Computed values

Within DFT-r2SCAN, a (0001)-oriented surface of rhombohedral Cs6PdSn2 in R-3m, no. 166 is found to have a specific surface energy of 0.12 J/m2.
BaAg5 in P6/mmm was studied in DFT-r2SCAN, where its density equals 8.26 g/cm^3, its formation energy ΔEcp relative to the most competing phases equals -10 meV atom⁻¹, its energy of cohesion equals 2.89 eV atom⁻¹ and its N(EF) equals 0.56 per eV per atom.
Within DFT-r2SCAN, a (10-2)-oriented surface of monoclinic CaCu2O8V2 in P2_1/c, no. 14 is found to have a specific surface energy of 0.65 J/m2.
orthorhombic Mg3RhSn in Cmcm, no. 63 was studied in DFT-r2SCAN, where its density equals 5.02 g/cm^3, its formation energy ΔEcp relative to the most competing phases equals 4 meV atom⁻¹, its energy of cohesion equals 3.16 eV atom⁻¹ and its N(EF) equals 0.40 per eV per atom.
Within r2SCAN+rVV10, Ag2BeSnS4 in I-4 is found to have an elastic shear modulus of 18 GPa and an elastic modulus (E) of 50 GPa.
A N interstitial (N_i) in arsenopyrite-type IrN2 was studied in DFT-r2SCAN, where its N binding energy (one added atom) equals -5.31 eV, its ΔV_rel(N_i) equals 12.1 Å³ and its net cell magnetic moment change ΔM for one added N atom equals 1 μ_B.
As measured, BaGe3O9Sn (P-6c2) has a volume of 15.04 Å³/atom (diffraction). hexagonal BaGe3O9Sn in P-6c2, no. 188 was studied in DFT-r2SCAN, where its mean atomic volume equals 15.3 Å³/atom.
The (201) surface of Ti4C3 in C2/m was studied in DFT-r2SCAN, where its specific surface energy equals 2.48 J/m2.
The (100) surface of Zn2Ni3SbO8 in P4332 (slab: large) was studied in DFT-r2SCAN, where its Ead of H using r²SCAN equals -1.10 eV, its Ead of S using r²SCAN equals 0.66 eV and its r²SCAN adsorption energy difference ΔE_H* − ΔE_S* equals -1.76 eV.
Cu3PS4 in Pmn21 was studied in DFT-r2SCAN, where its conduction-band density of states effective mass equals 1.92 m₀, its valence-band DOS effective mass equals 1.38 m₀, its minimum energy separation to the next conduction band for states near the CBM equals 0.00 eV, its m*e along the lightest axis equals 0.44 m₀, its heaviest principal electron mass equals 3.83 m₀ and its energy of the lowest opposite-spin conduction state above the conduction band minimum equals 0.00 eV.
TaW15B16 in C2 was studied in DFT-r2SCAN, where its density equals 15.53 g/cm^3, its formation energy ΔEcp relative to the most competing phases equals 13 meV atom⁻¹, its energy of cohesion equals 7.48 eV atom⁻¹ and its N(EF) equals 0.37 per eV per atom.
Within r2SCAN+rVV10, Ho2GaSb4 in P-4m2 is found to have an energy cost of the most favourable interchange of two atoms of different species of 1.08 eV.
Measurements on CaBr2 (Pnnm) find a formation enthalpy of -682.8 kJ/mol. Within r2SCAN+rVV10, CaCl2-type CaBr2 in Pnnm is found to have a formation energy per atom of -2.29 eV atom⁻¹.
Within DD-r2SCANH with spin-orbit coupling, tetragonal ordered BeGe0.5Si0.5P2 in I-4, no. 82 is found to have a calculated band gap of 1.59 eV.
orthorhombic GeLaZn3 in Cmcm, no. 63 was studied in DFT-PBEsol, where its net spin moment equals 0.00 Bohr magnetons per atom.
trigonal CdMg2O3 in P-3m1, no. 164 was studied in DFT-HSE06, where its calculated direct gap Eg^dir equals 3.81 eV and its calculated band-gap energy (incl. SOC) equals 3.64 eV.
AgBiCl4 in C2/c was studied in DFT-r2SCAN, where its elastic shear modulus equals 4 GPa and its elastic modulus (E) equals 9 GPa.
monoclinic Cs3Hg4 in C2/m, no. 12 was studied in r2SCAN+rVV10, where its formation energy per atom equals -0.25 eV atom⁻¹.
Within DFT-HSE06, monoclinic LaNaO3Pd in C2/m, no. 12 is found to have a calculated direct gap Eg^dir of 2.49 eV.
Within r2SCAN+rVV10, tetragonal Cd24Hg7PtTe32 in P-42m, no. 111 (no spin) is found to have a density of 6.34 g/cm^3 and an energy of cohesion of 2.33 eV atom⁻¹.
rhombohedral O6TlY3 in R-3, no. 148 was studied in DFT-HSE06, where its mean atomic volume equals 14.8 Å³/atom.
Within DFT-HSE06, Sb3AsS6 in Pmc21 is found to have a calculated band gap of 1.45 eV.
Within r2SCAN, against HSE06's band edges, Al at an interstitial site (Al_i) in 2H-CSi in P6_3mc, no. 186 is found to have a deepest defect level measured from the nearest band edge of 1.03 eV.
Within DFT-r2SCAN, orthorhombic Ga9Ir3Sm2 in Cmcm, no. 63 is found to have a formation energy per atom of -0.75 eV atom⁻¹.